Q: What does EAM (force field) give for MoCo7 (P-6m2)?
A: The volume is 11.7 A^3/atom.

Task: estimate the HSE06 result for rock-salt ZrS (Fm-3m).
Answer: volume 17.4 A^3/atom
Measurements on ZrS (P4/nmm) find a volume of 19.88 Å³/atom (diffraction).

Task: estimate the vdW-DF-cx result for CaSnSb2O8 (C2/m).
Answer: volume 13.1 A^3/atom

Task: estimate the PBEsol result for TaVSi (P4/nmm).
Answer: volume 14.4 A^3/atom

Task: estimate the vdW-DF2 result for V2Ir3Zn (P4/mmm) (pressure: 3 GPa).
Answer: volume 14.9 A^3/atom

Task: estimate the PBEsol result for Ti3NbC2N2 (R3m) (-1.5% uniaxial strain along [11-20]).
Answer: volume 9.8 A^3/atom

Q: What does PET-MAD-S 1.6 (machine-learned potential) give for InNbH5 (Imma)?
A: The volume is 9.6 A^3/atom.

Task: estimate the r2SCAN+D3(BJ) result for In2Ga2SSe5 (Cm).
Answer: volume 23.9 A^3/atom

Task: estimate the BEEF-vdW result for UNiSn2 (P4/nmm) (remark: not the ground state; doubtful).
Answer: volume 22.4 A^3/atom

Task: estimate the r²SCAN result for Pb2Cd2ZnSe5 (Cm).
Answer: volume 30.5 A^3/atom

Task: estimate the SCAN+rVV10 result for Hf2GaC (R3m) (pressure: 4 GPa).
Answer: volume 15.4 A^3/atom

Q: What does PBEsol give for Mg2Zn3S2Se3 (Imm2) (+2% isotropic strain within the (010) plane)?
A: The volume is 23.0 A^3/atom.